Simulation summary

compound	space group	measured	functional	volume [Å³ per atom]
Hf1 Na1 Se2	P-3m1	-	r²SCAN	22.3
Li4 Mn3 O8	R-3m	-	r2SCAN+U	9.2
Pd1 Ta1	P4/nmm	-	r²SCAN	16.4
Si2 Ti1 Zr1	Pmc2_1	-	r²SCAN	16.3
Ga1 Hg1 La1	P6_3mc	-	r²SCAN	25.3
Cd2 Hg1 Mg1 Se4	I-42m	-	r2SCAN+rVV10	27.9
S3 Tl1 Y4	P6_3/mmc	-	r²SCAN	23.2
La4 O19 Os6	I23	volume 12.78 Å³/atom (diffraction)	r²SCAN	12.8
anti-K2NiF4-type Ca4P2O	-	-	r²SCAN	21.6
N2 Sr1 Zn2	P-3m1	-	HSEsol	13.0
Ag2 Cl1 I3	P-1	-	r2SCAN+rVV10	30.8
Ba2NiH5	I4mm	-	r²SCAN	15.3
K2 Te3	Pnma	volume 38.32 Å³/atom (diffraction)	r2SCAN+rVV10	36.8
Cu1 Ge4 O12 Y2	P-1	-	HSE	13.3
Zr5CrSb2	I4/mcm	-	r²SCAN	21.6
Al2 Cd3 Se6	R3	-	r²SCAN	27.7
Sn2 Sr1 Zn1	P2_1/m	-	r²SCAN	27.3
Al1 O3 Y1	Pnma	Al1 O3 Y1 (P63/mmc): volume 12.34 Å³/atom (diffraction)	r²SCAN	10.2
Ni7AlAs2	I4/mmm	-	r²SCAN	12.3
Al7 Ga1 O12	R-3	-	r²SCAN	8.6
Ba1 In2 P2	P6_3/mmc	Ba1 In2 P2 (P21/m): volume 26.92 Å³/atom (90 K, diffraction)	r2SCAN+rVV10	27.7
B12 H12 K2	Fm-3	volume 11.55 Å³/atom (diffraction)	r²SCAN	11.3
alpha-MnAs	-	MnAs (Pnma): volume 16.73 Å³/atom (diffraction)	r²SCAN	17.4
Al1 Hf1 Mn1	Cmcm	-	r²SCAN	16.6